Computed values

crystal  symmetry  system  method  result  measured
tetragonal ordered Ta₀.₅Nb₀.₅Se₄  P422  (001)-plane biaxial strain: +2.4%, cell clamped out of plane  DFT (PBE)  density of states within about 0.2 eV of the Fermi level 0.281 states/eV per atom; energy relative to the unstrained cell 9.547 meV/atom; mean in-plane stress, positive in tension 2.630 GPa  -
tetragonal ZrTaC₂  P4/mmm  -  DFT (PBE)  lattice constant a 3.245 Å; lattice constant c 4.563 Å; density 10.24 g/cm³; mean distance to the nearest neighbour 2.281 Å; shortest distance from Ta to its first shell of neighbours 2.281 Å; longest distance from Ta to its first shell of neighbours 2.294 Å  -
SnO₂  -  2D sheet  hybrid DFT (HSE06)  ionization potential 9.6 eV  -
monoclinic NaOH  P2₁/m  biaxial ε∥ = -2%, (001) plane  DFT (PBE)  energy relative to the unstrained cell 2.922 meV/atom; mean in-plane stress, positive in tension -2.153 GPa  -
monoclinic Se  P2₁/c  biaxial ε∥ = -0.5%, (001) plane  r2SCAN+D3(BJ)  volume 30 Å³ per atom  unstrained Se (P21/c): volume 30.28 Å³/atom (diffraction)
hexagonal NbWS₄  P6̄m2  -  optB88-vdW  volume 19 Å³ per atom  -
brookite TiO2  Pbca  -  DFT (PBE)  volume 11 Å³ per atom  volume 10.72 Å³/atom (diffraction)
rhombohedral AgAuSSe  R3m  -  DFT (LDA)  formation energy 0.1 eV per atom  -